{"compound": "ScAlO3 (scandium orthoaluminate)", "space_group": "No. 155", "system": "magnesium substitutional on aluminum, 25% Mg", "method": "AM05", "theoretical maximum gap around the Fermi energy [eV]": 4.448, "theoretical energy gap between occupied and unoccupied states [eV]": 0.000}
{"compound": "Ge7Si5", "space_group": "Cm", "method": "r2SCAN", "theoretical maximum gap around the Fermi energy [eV]": 0.606, "theoretical energy gap between occupied and unoccupied states [eV]": 0.606}
{"compound": "LuNbO4", "space_group": "P2/c", "method": "r2SCAN", "theoretical maximum gap around the Fermi energy [eV]": 3.816, "theoretical energy gap between occupied and unoccupied states [eV]": 3.816}
{"compound": "Li3Bi", "space_group": "P63/mmc", "system": "Se substituting for Bi, 1 in 6", "method": "PBEsol", "remark": "doubtful: the moment doesn't fit the electron count, so bands are partly filled on this k-mesh", "theoretical maximum gap around the Fermi energy [eV]": 0.289, "theoretical energy gap between occupied and unoccupied states [eV]": 0.000, "experiment": "undoped Li3Bi (Fm-3m): band gap = 0.7 eV (thermal gap)"}
{"compound": "B3 aluminum monophosphide", "method": "LDA", "theoretical maximum gap around the Fermi energy [eV]": 1.450, "theoretical energy gap between occupied and unoccupied states [eV]": 1.450, "experiment": "band gap = 2.45 eV (300 K)"}
{"compound": "GeRb2S3", "space_group": "No. 12", "system": "bromine substitutional on sulfur (site 1 of 3), 16.7% Br", "method": "r2SCAN", "theoretical maximum gap around the Fermi energy [eV]": 1.015, "theoretical energy gap between occupied and unoccupied states [eV]": 0.541}
{"compound": "SiO2", "space_group": "P1", "system": "N substituting for O (site 1 of 8), 1 in 16", "method": "LDA", "theoretical maximum gap around the Fermi energy [eV]": 5.057, "theoretical energy gap between occupied and unoccupied states [eV]": 0.703, "experiment": "undoped SiO2 (amorphous, fused silica): band gap = 9.0 eV (298 K)"}
{"compound": "CdMg3Te4", "space_group": "No. 215", "system": "neutral native cadmium interstitial, 32-atom cell", "method": "PBE", "theoretical maximum gap around the Fermi energy [eV]": 0.851, "theoretical energy gap between occupied and unoccupied states [eV]": 0.481, "experiment": "CdMg3Te4 (alloy, F-43m): band gap = 2.8 eV (film)"}
{"compound": "Ge3N8Si3", "space_group": "No. 6", "system": "neutral vacant germanium site (site 1 of 3), 28-atom cell", "method": "r2SCAN", "theoretical maximum gap around the Fermi energy [eV]": 2.539, "theoretical energy gap between occupied and unoccupied states [eV]": 0.000}
{"compound": "CuK5Sb2", "space_group": "No. 166", "system": "tin substitutional on antimony, under +1.2% of biaxial strain in the (0001) plane (on the ordered crystal's own axes), 1 in 8", "method": "BLYP+U", "theoretical maximum gap around the Fermi energy [eV]": 0.544, "theoretical energy gap between occupied and unoccupied states [eV]": 0.000}
{"compound": "3C-carborundum", "system": "phosphorus substitutional on silicon, 1 in 27", "method": "PBEsol", "theoretical maximum gap around the Fermi energy [eV]": 1.232, "theoretical energy gap between occupied and unoccupied states [eV]": 0.000, "experiment": "undoped SiC (3C, F-43m): band gap = 2.4 eV (indirect)"}
{"compound": "BaTe2", "space_group": "I4/mcm", "system": "Cs substituting for Ba, 25% Cs", "method": "r2SCAN", "theoretical maximum gap around the Fermi energy [eV]": 0.744, "theoretical energy gap between occupied and unoccupied states [eV]": 0.000}